In the lab, BeCl2 (Ibam) shows a volume of 22.58 Å³/atom (diffraction).
Q: What does r2SCAN+rVV10 give for alpha-BeCl$_{2}$?
A: The volume is 21.5 Å³/atom.

Task: estimate the GGA-PBE result for Ba2ZrNbO6 in Fm-3m.
Answer: transverse speed of sound in a polycrystal 3.690 km/s and elastic Debye temperature 501.0 K

Q: What does GGA-PBE give for HfTiSi$_{2}$ in #31 (-2.25% equibiaxial strain in (001))?
A: The volume is 15.5 Å³/atom.

Task: estimate the SevenNet-l3i5 (machine-learned potential) result for TlBiSe$_{2}$ in #166 (+2% biaxial strain parallel to (0001), zero out-of-plane strain).
Answer: energy relative to the unstrained cell 5.706 meV/atom and mean in-plane stress, positive in tension 1.433 GPa

Task: estimate the LDA result for Sn$_{2}$Si$_{3}$C$_{4}$Ge in #160 (remark: doubtful: it includes the strain energy of another functional's geometry).
Answer: formation energy 0.27 eV/atom

Task: estimate the GGA-PBE result for Mo2S3Te in P3m1 (remark: doubtful: it includes the strain energy of another functional's geometry).
Answer: formation energy -0.68 eV/atom

Task: estimate the GGA-PBEsol result for NbW$_{3}$CN$_{3}$ in #156.
Answer: theoretical band gap 0.00 eV

Q: What does GGA-PBEsol give for Sr$_{2}$SnS$_{4}$ in #40 (+2.4% biaxial strain parallel to (010), zero out-of-plane strain)?
A: The electron effective mass is 0.37 m_e.

Task: estimate the GGA-PBEsol result for SnGeO$_{4}$ in #65 (-1% equibiaxial strain in (001)).
Answer: volume 10.7 Å³/atom

Q: What does GGA-PBE give for W$_{2}$CSi in #166 (under an applied pressure of 4.5 GPa)?
A: The density of states within about 0.2 eV of the Fermi level is 0.534 states/eV per atom and the mean Fermi velocity is 5.081 10⁵ m/s.

Task: estimate the LDA result for PbSnSeTe in P3m1 (on the lattice of PbHgSeTe).
Answer: mean distance to the nearest neighbour 2.815 Å and mean distance from the Sn site to its 4 nearest neighbours 2.767 Å

Q: What does r²SCAN give for AuIn2Sn2 in C2/c (+3.6% uniaxial strain along [001])?
A: The density of states within about 0.2 eV of the Fermi level is 0.418 states/eV per atom and the uniaxial stress, positive in tension is 1.707 GPa.